Simulation summary

We ran HSE06 on zinc-blende AlN (uniaxially strained by -1.5% along [111]) and found that its theoretical smallest direct gap is 5.565 eV. Experimentally, AlN (F-43m) has a smallest direct gap of 5.93 eV (film, spectroscopic ellipsometry).
When hafnium niobium vanadium nitride (HfNb3V2N6) (P3m1, No. 156) is calculated with BEEF-vdW, the volume is 10.3 Å³/atom.
We ran r²SCAN on lead magnesium tin selenide (Pb2MgSnSe4) (P2/m, No. 10) (uniaxially strained by +1.5% along [010]) and found that its energy relative to the unstrained cell is 1.174 meV/atom and its uniaxial stress, positive in tension is 0.939 GPa.
We ran r²SCAN+D3(BJ) on PtNO2F6 (Cmmm, No. 65) and found that its lattice constant b is 6.885 Å, its lattice constant c is 5.547 Å, its density is 4.636 g/cm³ and its mean distance to the nearest neighbour is 1.660 Å.
When ordered Si0.25Ge0.75C (P-43m, No. 215) is calculated with PET-OMAD-S (machine-learned potential), the longitudinal speed of sound in a polycrystal is 8.530 km/s, the transverse speed of sound in a polycrystal is 5.313 km/s and the elastic Debye temperature is 772.7 K.
We ran GGA-PBEsol on chalcopyrite MgSiN2 (I-42d) (+3% biaxial strain in the (001) plane) and found that its theoretical band gap is 3.52 eV. Experimentally, unstrained MgSiN2 (wurtzite-type superstructure, orthorhombic, Pna21) has a band gap of 5.6 eV (powder, X-ray absorption and emission spectroscopy).
We ran vdW-DF3-opt2 on PbGe2Si5 (Cm, No. 8) and found that its density of states within about 0.2 eV of the Fermi level is 0.033 states/eV per atom.
We ran AM05 on SnPbSi (P-3m1) and found that its energy of formation is 0.38 eV/atom.
We ran HSE06 on MgTa2O6 (P42/mnm) (-0.8% uniaxial strain along [110]) (remark: without LO-TO splitting) and found that its top optical phonon is 910 cm-1.
We ran HSE06 on cadmium boride (Cd2B) (P-3m1, No. 164) and found that its energy of formation is 0.27 eV/atom.
When TiWSi2O8 (Imm2, No. 44) is calculated with MACE-MPA-0 (machine-learned potential), the elastic Debye temperature is 666.2 K.
When Zr3Sn2S5Se5 (P3m1, No. 156) is calculated with rVV10 (remark: without LO-TO splitting), the top optical phonon is 312 cm-1.
We ran GGA-PBEsol on the Pt-Au compound PtAu3 (Pmmm, No. 47) and found that its density of states within about 0.2 eV of the Fermi level is 0.386 states/eV per atom, its mean Fermi velocity is 7.485 10⁵ m/s, its Drude plasma energy (mean over directions) is 6.554 eV and its resistivity times mean free path, ρλ (mean over directions) is 10.59 10⁻¹⁶ Ω m².
When In3GaSe3S (Cm, No. 8) (uniaxially strained by +1.5% along [001]) is calculated with HSE06+D3(BJ) (remark: without LO-TO splitting), the top optical phonon is 297 cm-1.
When ordered Hf0.5Ti0.5Zn (Fm-3m, No. 225) is calculated with vdW-DF3-opt1, the energy of formation is -0.22 eV/atom.
We ran r²SCAN+D3(BJ) on Cd3HgZn2Se6 (P3m1) and found that its mean electron mass is 0.08 m_e.
When beryllium mercury magnesium telluride (BeHgMg2Te4) (R3m, No. 160) is calculated with r²SCAN+D4, the mean electronic relative permittivity is 6.754 and the long-wavelength refractive index (mean over directions) is 2.599.
We ran GGA-PBEsol on Pd6GeSi2 (P-62m, No. 189) and found that its energy of formation is -0.68 eV/atom.
We ran r²SCAN on the Ni-Pt-Cu-Al compound NiPtCuAl (Pmmm, No. 47) (lattice parameters set to AgPtCuAl values) and found that its mean distance to the nearest neighbour is 2.640 Å and its mean distance from the Ni site to its 12 nearest neighbours is 2.739 Å.
We ran PET-OMat-S (machine-learned potential) on the Zr-Li-Pd-Ag compound Zr8LiPdAg2 (I4/mmm, No. 139) and found that its transverse speed of sound in a polycrystal is 2.244 km/s and its elastic Debye temperature is 271.7 K.
When V4C3 (R-3m) is calculated with vdW-DF2 (remark: doubtful: it includes the strain energy of another functional's geometry), the energy of formation is -0.46 eV/atom.
We ran PET-MAD-S 1.6 (machine-learned potential) on lead hafnium titanium selenide (Pb2HfTiSe6) (P-1, No. 2) (remark: doubtful: the cell and its end members may not have kept one structure) and found that its energy of mixing from PbHfSe3 and PbTiSe3 in the P-1 structure is 0.452 meV/atom.
We ran PET-OMat-S (machine-learned potential) on hafnium tantalum tungsten silicide (Hf4Ta3WSi4) (I-42m, No. 121) and found that its shear modulus (Hill average) is 59.64 GPa, its Young's modulus (Hill average) is 159.9 GPa, its highest zone-centre vibration of the computed cell is 355.7 cm⁻¹, its Poisson's ratio (Hill average) is 0.341, its longitudinal speed of sound in a polycrystal is 4.508 km/s and its transverse speed of sound in a polycrystal is 2.215 km/s.
When TlSbF6 (C2/m, No. 12) (biaxial ε∥ = +0.5%, (001) plane) is calculated with sX-LDA, the theoretical band gap is 4.86 eV.